DFT results

Q: What does WC give for NaLiCr₂F₈ (Immm)?
A: The largest spin moment on one atom is 2.759 μB.

Task: estimate the PBEsol result for La₃FeO₆ (R3).
Answer: largest spin moment on one atom 3.753 μB

Task: estimate the PBEsol result for a neutral Nb-on-Na antisite defect in ilmenite-type sodium niobate (40-atom supercell) (remark: doubtful).
Answer: largest spin moment on one atom 0.677 μB

Q: What does PBE give for the (010) surface of HFeSe2 (Pnnm) (5.9 Å film) (remark: doubtful)?
A: The largest spin moment on one atom is 2.255 μB.

Q: What does r2SCAN give for a substitutional In impurity at the Sn site (site 2 of 3) in Ge₂Sn₃SiN₈ (Pm) (substitution level 1/6)?
A: The largest spin moment on one atom is 0.211 μB.

Task: estimate the LDA result for a neutral vacant W site in WMoSTe₃ (P3̄m1) (36-atom supercell).
Answer: largest spin moment on one atom 0.000 μB

Task: estimate the PBEsol result for a (112̄0)-oriented surface of NiP₂O₆ (nickel metaphosphate) (P3̄1m) (6.7 Å thick layer) (remark: not the ground state).
Answer: largest spin moment on one atom 1.595 μB

Task: estimate the r2SCAN result for a (001)-oriented surface of ε-iron monosilicide (P2₁3) (8.8 Å thick layer).
Answer: largest spin moment on one atom 2.542 μB

Task: estimate the PBEsol+U result for CuCrS₂ (copper chromium disulfide) (R3m).
Answer: largest spin moment on one atom 2.880 μB
As measured, CuCrS2 (R3m) has an ordered moment of 2.37 μB (for Cr, by neutron diffraction).

Q: What does HSEsol give for a (101)-oriented surface of PaBr₄ (protactinium tetrabromide) (I4₁/amd) (5.9 Å thick layer)?
A: The largest spin moment on one atom is 0.914 μB.

Q: What does PBE give for Co3O4 (Fd-3m)?
A: The largest spin moment on one atom is 2.239 μB.
As measured, Co3O4 (Fd-3m) has an ordered moment of 3.26 μB (spinel, powder, for Co, 4.2 K, neutron diffraction).

Task: estimate the PBE result for a neutral Mg vacancy (site 2 of 2) in Mg4ZnO5 (R-3m) (40-atom cell).
Answer: largest spin moment on one atom 0.243 μB

Q: What does HSEsol give for Y3HoN4 (Pm-3m)?
A: The largest spin moment on one atom is 3.970 μB.

Q: What does WC give for NiAs₂O₄ (P4₂/mbc)?
A: The largest spin moment on one atom is 1.556 μB.

Q: What does vdW-DF give for a 2D sheet of H₂FeO₂ (P3̄m1) (3-layer)?
A: The largest spin moment on one atom is 3.657 μB.

Q: What does PBEsol+D3 give for a neutral vacant Zn site in ZnSiO₃ (zinc metasilicate) (R32) (40-atom supercell)?
A: The largest spin moment on one atom is 0.227 μB.

Q: What does PBE give for Ni2GeO4 (Fd-3m) (remark: doubtful)?
A: The largest spin moment on one atom is 1.588 μB.
When it is measured, the ordered moment is 2.2 μB (spinel, for Ni, neutron diffraction).

Task: estimate the r2SCAN result for a neutral In-on-P antisite (next to 2 Al, 1 Ga and 1 In) in InGaAlP3 (Cm) (under +1.6% of biaxial strain in the (100) plane (on the ordered crystal's own axes), 36-atom cell).
Answer: largest spin moment on one atom 0.335 μB

Q: What does HSE06 give for VF2 (P42/mnm)?
A: The largest spin moment on one atom is 2.728 μB.

Q: What does HSEsol give for SbVO₄ (I4̄m2) (remark: not the ground state)?
A: The largest spin moment on one atom is 1.517 μB.

Q: What does LDA give for a 2D sheet of CrSBr (chromium sulfide bromide) (Pmmn) (layer number N = 1)?
A: The largest spin moment on one atom is 3.213 μB.

Q: What does PBEsol give for a (001)-oriented surface of FeGa₃ (iron trigallide) (P4₂/mnm) (6.5 Å thick layer)?
A: The largest spin moment on one atom is 1.056 μB.

Task: estimate the PW91 result for Zn₁₅PS₁₄ (Cm) (remark: doubtful).
Answer: largest spin moment on one atom 0.005 μB

Q: What does PBEsol give for a substitutional O impurity at the P site in a sheet of BP (boron phosphide) (substitution level 1/16)?
A: The largest spin moment on one atom is 0.051 μB.